Task: estimate the DFT-PBEsol result for Sc2InYN4 (P2/m).
Answer: mean atomic volume 12.3 Å^3/atom

Task: estimate the DFT-HSE06 result for La4Ni4As2SbP (Imm2).
Answer: density of states within about 0.4 eV of the Fermi energy 0.276 states/eV per atom

Task: estimate the r2SCAN+D3(BJ) result for Zr2Sn3S4Se6 (P3m1) (remark: without LO-TO splitting).
Answer: top zone-centre optical mode 332 cm^-1

Q: What does DFT-PBEsol give for BaSr3H4N4 (Imm2)?
A: The calculated bandgap energy is 1.13 eV.

Q: What does PET-OMat-S (machine-learned potential) give for NiSnO3 (nickel stannate) (R3c) (remark: not the ground state; without LO-TO splitting)?
A: The top zone-centre optical mode is 644 cm^-1.

In the lab, InGaZnO4 (R-3m) shows a band gap of 3.27 eV (powder, optical gap).
Task: estimate the v2-sregTM result for InGaZnO4 (IGZO) (R3m).
Answer: calculated smallest valence-to-conduction band gap at the same k-point 1.337 eV

Q: What does TPSS give for CaYPdAg (F-43m)?
A: The formation energy per atom is -0.47 eV per atom.

Task: estimate the DFT (LDA) result for Ti2Al (P63/mmc).
Answer: density of states within about 0.2 eV of the Fermi energy 1.097 states/eV per atom

Q: What does MACE-MPA-0+D3(BJ) (machine-learned potential) give for Y2H2Se3S (Pm)?
A: The formation energy per atom is -1.27 eV per atom.

Task: estimate the HSE06+D3 result for CaAgSeBr (R-3m) (with the lattice vectors of CaAgSeI).
Answer: calculated bandgap energy 2.64 eV

Task: estimate the DFT-r2SCAN result for Mg2Cd5Se7 (R3m).
Answer: formation energy per atom -0.96 eV per atom

Measurements on KErTe2 (R-3m) find a = 4.41, c = 24.27 Å (diffraction).
Q: What does DFT-PBEsol give for KErTe2 (R-3m) (remark: doubtful)?
A: The a is 4.395 angstrom and the length of lattice vector c is 24.51 angstrom.

Task: estimate the PET-OMat-S (machine-learned potential) result for Al3B3As4Sb2 (P3m1).
Answer: formation energy per atom 0.12 eV per atom

Task: estimate the DFT-r2SCAN result for YTlSnI6 (P312).
Answer: calculated smallest valence-to-conduction band gap at the same k-point 3.096 eV

Q: What does DFT (LDA) give for TaNiCo4 (F-43m)?
A: The magnetization M is 0.63 Bohr magnetons per atom.

Task: estimate the HSE06+D3(BJ) result for ZnThBr6 (C2/m).
Answer: calculated smallest valence-to-conduction band gap at the same k-point 4.061 eV, hole eff. mass (directional harmonic avg.) 1.419 m0, isotropic shear modulus μ (Hill approximation) 11.71 GPa, Hill-averaged Young's modulus 29.64 GPa and Poisson's ratio (Hill) 0.266

Q: What does r2SCAN+SOC give for Y6ZnHg3In2 (I4mm)?
A: The mean atomic volume is 25.3 Å^3/atom.

Q: What does DFT (LDA) give for CdSb2PbO6 (R3)?
A: The effective mass of electrons is 6.92 m0.

As measured, unstrained HfN (Fm-3m) has a resistivity of 33 μΩ cm (295 K, handbook value).
Task: estimate the DFT-r2SCAN result for rock-salt hafnium nitride (+1.6% [111] uniaxial strain).
Answer: intrinsic resistivity at 300 K 16.3 micro-ohm cm

Q: What does DFT-PBEsol give for TiWB2 (Amm2)?
A: The mean atomic volume is 10.1 Å^3/atom.

Q: What does DFT-r2SCAN give for SnB2TiS6 (R-3)?
A: The lowest q = 0 optical phonon frequency ν_opt (minus sign if imaginary) is 45.77 cm^-1.

Q: What does DFT-r2SCAN give for Ti4GaSn (P-6m2) (biaxial ε_∥ = -1.5%, (11-20) plane) (remark: without LO-TO splitting)?
A: The top zone-centre optical mode is 328 cm^-1.

Task: estimate the DFT-r2SCAN result for Na3TaSe3S (Cm).
Answer: average S nearest-neighbor distance 2.271 angstrom and average Se nearest-neighbor distance 2.401 angstrom

Q: What does DFT-HSE06 give for Hf4InPC2 (P-6m2) (remark: without LO-TO splitting)?
A: The top zone-centre optical mode is 565 cm^-1.

Task: estimate the PET-OMat-S (machine-learned potential) result for La2Au (P-3m1).
Answer: mean atomic volume 33.3 Å^3/atom

Task: estimate the DFT-r2SCAN result for CsRb2TlCl4 (I4/mmm).
Answer: effective mass of electrons 0.76 m0

Q: What does PET-OMat-S (machine-learned potential) give for Mg2Zr2Al (I4/mmm) (remark: without LO-TO splitting)?
A: The top zone-centre optical mode is 306 cm^-1.

Task: estimate the r2SCAN+rVV10 result for ZrTiFe4 (F-43m) (remark: doubtful).
Answer: magnetization M 1.15 Bohr magnetons per atom

Task: estimate the r2SCAN+rVV10 result for Ti2InS (R3m).
Answer: density of states within about 0.2 eV of the Fermi energy 0.801 states/eV per atom and average v_F 2.604 10⁵ m/s

Q: What does DFT-HSE06 give for Mg2CdHgZn2Te6 (P2) (biaxial ε_∥ = -1.2%, (001) plane)?
A: The calculated bandgap energy is 1.14 eV.

Q: What does DFT (LDA) give for Rb2TeO2F4 (I4/m) (-2.4% [001] uniaxial strain)?
A: The calculated smallest valence-to-conduction band gap at the same k-point is 3.331 eV.

Q: What does DFT-PBEsol give for PbTi2SnO6 (R3m)?
A: The crystal density is 6.957 g/cm³, the average nearest-neighbor distance is 1.961 angstrom, the a is 5.559 angstrom, the length of lattice vector c is 13.85 angstrom and the average of the 6 shortest interatomic distances from the Ti site is 1.994 angstrom.